Al4NAs2P [I-4]
functional: r²SCAN
formation energy: -0.76 eV/atom

CaSrO2 [P4/mmm], 1/1 superlattice
functional: r²SCAN
formation energy: -3.08 eV/atom

ZnTi4 [I4/mmm]
functional: HSE
remark: doubtful: it relaxed to a cell whose proportions differ from the given one's by over 8%
formation energy: -0.06 eV/atom

VGaO4 [Fd-3m]
functional: r²SCAN
formation energy: -2.20 eV/atom

CsCl2 [C2/m]
functional: RPA@r²SCAN
remark: doubtful: it includes the strain energy of another functional's geometry
formation energy: -1.52 eV/atom

LaAsO4 [I41/a]
functional: rev-vdW-DF2
formation energy: -2.55 eV/atom
experiment: LaAsO4 (P21/c): formation enthalpy -1556.9 kJ/mol (298 K)

AuIn2Cu2Sb [R-3m]
functional: PET-OMAD-S (machine-learned potential)
formation energy: -0.03 eV/atom

Ti5In [P4/mmm]
functional: GGA-PBEsol
formation energy: -0.06 eV/atom

SrCoO2 [P3121]
functional: r²SCAN
formation energy: -2.01 eV/atom

Fe2LaSiP [I4mm]
functional: GGA-PBEsol
formation energy: -0.90 eV/atom

Pb7Se2Te5 [C2/m]
functional: MACE-MPA-0 (machine-learned potential)
formation energy: -0.47 eV/atom

Zn3Ga3Sb2AsS3 [Cm]
functional: SCAN+rVV10
remark: doubtful: it includes the strain energy of another functional's geometry
formation energy: -0.49 eV/atom

NbMn4In [F-43m]
functional: LDA
remark: doubtful
formation energy: -0.05 eV/atom

Ti2SiGe [Cmmm]
functional: LDA
formation energy: -0.58 eV/atom

Hf2SnGeO8 [Cmm2]
functional: AM05
remark: doubtful: it includes the strain energy of another functional's geometry
formation energy: -2.46 eV/atom

AlLiO2 [R-3m]
functional: r²SCAN
formation energy: -2.79 eV/atom
experiment: AlLiO2 (P41212): formation enthalpy -1190 kJ/mol, or -3.08 eV/atom (298 K, Kubaschewski's thermochemical tables)